Calculated properties

According to r²SCAN, Ni3Co4Ga (#123) has a net magnetization of 1.12 μB per atom.

According to r2SCAN+SOC, Tl3ErV2O8 (#164) has a net magnetization of 0.21 μB per atom.

According to r²SCAN, CoPt3 (Pm-3m) (+2% biaxial strain in the (110) plane, other dimensions held) (remark: doubtful: the run may have ended in a false, metastable or unconverged electronic or spin state) has a net magnetization of 0.83 μB per atom. Experiment gives unstrained Co0.25Pt0.75 (Pm-3m) a saturation moment per atom of 0.61 μB.

At the r²SCAN level, FeAg3F7 (#65) (sheared by +3.6% between the [100] and [001] axes) shows a net magnetization of 0.36 μB per atom.

At the r²SCAN level, TiCoCu (#107) shows a net magnetization of 0.21 μB per atom.

According to SCAN+rVV10, SmMn2Sn2 (I4/mmm) has a net magnetization of 1.17 μB per atom.

At the r²SCAN level, TaPtCoZn (#216) (remark: not the ground state) shows a net magnetization of 0.49 μB per atom.

According to BLYP, Ti2Mn2Ir2GaSi (#21) (spiral order, spins rotating in 120° steps) has a net magnetization of 0.00 μB per atom.

According to HISS, Pt2FeNi2Si2 (#12) (collinear up-up-down state) (remark: doubtful: the cells may be in different spin or electronic states, so their differences needn't come from the stated change) has a net magnetization of 0.19 μB per atom.

At the GGA-PBEsol level, Fe7Co (Pmmm) shows a net magnetization of 2.20 μB per atom.

At the r²SCAN level, Mo2IrCo5 (#38) (sheared by +2.25% between the [010] and [100] axes) shows a net magnetization of 0.47 μB per atom.

At the r2SCAN+rVV10 level, VZr3Se5Te3 (#156) (fixed VPt3Se5Te3 cell) shows a net magnetization of 0.12 μB per atom.